Measurements on CClO2Pb (C2/m) find a = 5.941, b = 5.871, c = 9.421 Å (powder X-ray diffraction, on the paper's own axes). At the hybrid DFT (HSE06) level, CClO2Pb in C2/m, monoclinic shows a unit cell dimension a of 6.043 Å, a length of lattice vector b of 5.987 Å and a unit-cell parameter c of 9.622 Å.

At the DFT-PBEsol level, BaS4Ti(110) surface in C2/c, monoclinic (12.7 Å thick film) shows a surface energy per unit area of 0.27 J/m2.